First-principles data

DFT (PBE) predicts that tetragonal TbB2C2 (P4/mbm) has a volume per atom of 10.3 Å3/atom. In experiments on TbB2C2 (P4/mbm), the volume is 10.29 Å³/atom (diffraction).

r²SCAN+U predicts that La2MgCoO6 (P21/c) has a volume per atom of 11.5 Å3/atom.

DFT (r2SCAN) gives hexagonal SrRh3Pb2 (P6/mmm) a volume per atom of 22.0 Å3/atom.

DFT (r2SCAN) predicts that hexagonal Sc2PtC (P6_3/mmc) has a volume per atom of 15.9 Å3/atom.

DFT (PBEsol) predicts that trigonal CaRh2As2 (P3_221) has a volume per atom of 19.2 Å3/atom.

LAK predicts that open-framework Si (Si24) has a volume per atom of 21.8 Å3/atom. When Si (Fd-3m) is measured, the volume is 20.02 Å³/atom (298 K, diffraction).

DFT (PBE) gives ThAsTe (I4/mmm) a volume per atom of 27.4 Å3/atom.

r²SCANh gives Ba2PbTiO6 (P4mm) a volume per atom of 14.3 Å3/atom.